[PBE] (11-20)-oriented GaAl₂Sb₃ surface [#156], film 4.4 angstroms in thickness: VBM depth below vacuum = 5.0 eV
[HSE06@PBE] (11-20)-oriented CaFI surface [#194], film 11.0 angstroms in thickness: VBM depth below vacuum = 6.6 eV
[HSE06] 3C-SiC [F-43m], (110) surface, 15.4 Å film, hydrogen-capped: VBM depth below vacuum = 5.7 eV
[LDA] ordered GeS₀.₅Se₀.₅ [#11], 2D form, 3-layer-thick film: VBM depth below vacuum = 4.9 eV; vs experiment: GeS0.5Se0.5 (alloy, Pnma): ionisation energy = 5.6 eV (XPS)
[r²SCAN] MoS₂ (molybdenum(IV) sulfide), 2D form: VBM depth below vacuum = 6.1 eV
[HSE06@PBE] SnGeO4 [Cmmm], (010) surface, 13.1 Å film: VBM depth below vacuum = 8.8 eV
[HSE06] ordered In₀.₅Ga₀.₅Se₀.₅Te₀.₅, 2D form (remark: doubtful): VBM depth below vacuum = 5.3 eV
[PBE0] (100)-oriented titania-II surface [#60], film 6.8 angstroms in thickness: VBM depth below vacuum = 9.4 eV; vs experiment: TiO2 (anatase, I41/amd): ionisation energy = 7.3 eV (valence band maximum relative to vacuum)
[PBE] (010)-oriented La₃LuO₆ surface [#8], film 3.8 angstroms in thickness: VBM depth below vacuum = 4.1 eV
[WC] PbO (lead monoxide), 2D form: VBM depth below vacuum = 4.5 eV
[rev-vdW-DF2] ordered W₀.₂₅Mo₀.₇₅O₃ [#38], 2D form, 2-layer-thick film (remark: doubtful: the smearing may have much effect on the result): VBM depth below vacuum = 8.2 eV
[PBE] (100)-oriented GeSi₅ surface [#44], slab thickness 5.8 Å, H-passivated: VBM depth below vacuum = 4.8 eV
[PBE] (11-20)-oriented ScCuS₂ surface [#156], film 3.7 angstroms in thickness: VBM depth below vacuum = 5.3 eV
[LDA] SnS (tin(II) sulfide) [#62], (010)-oriented surface, film 8.0 angstroms in thickness: VBM depth below vacuum = 5.3 eV; vs experiment: SnS (Pnma): ionisation energy = 4.71 eV (single crystal, 300 K, XPS)
[LDA] Na2S [Pnma], (010) surface, 8.6 Å film: VBM depth below vacuum = 4.2 eV
[PBE] (010)-oriented InGaS₃ surface [#8], film 7.7 angstroms in thickness: VBM depth below vacuum = 6.3 eV
[LDA] (11-20)-oriented ordered Sn₀.₅Si₀.₅C surface [#160], film 8.3 angstroms in thickness: VBM depth below vacuum = 5.1 eV
[r²SCAN] InAl2N3, (11-20) film, about 10 Å thick (on the ordered crystal's own axes): VBM depth below vacuum = 5.3 eV
[PBE0@PBE] AlN [Fm-3m], (110) surface, 22.9 Å film: VBM depth below vacuum = 5.9 eV; vs experiment: AlN (P63mc): ionisation energy = 9.5 eV (air-exposed epitaxial film, unchanged after sputter and anneal, synchrotron ARUPS)
[PBE] (11-20)-oriented ordered SnSe₀.₅Te₀.₅ surface [#166], film 8.7 angstroms in thickness: VBM depth below vacuum = 4.5 eV
[PBE+D3] (010)-oriented monoclinic KO₃Cl surface, film 16.8 angstroms in thickness: VBM depth below vacuum = 6.8 eV
[optB86b-vdW] chalcopyrite ZnGeAs2 [I-42d], (110) surface, 8.1 Å film: VBM depth below vacuum = 5.1 eV
[revTPSS] P (elemental phosphorus), substitutional antimony in a sheet, 5.56% Sb doping (remark: doubtful): VBM depth below vacuum = 6.2 eV
[r2SCAN+rVV10] (0001)-oriented α-quartz germanium oxide surface, film 11.6 angstroms in thickness: VBM depth below vacuum = 8.8 eV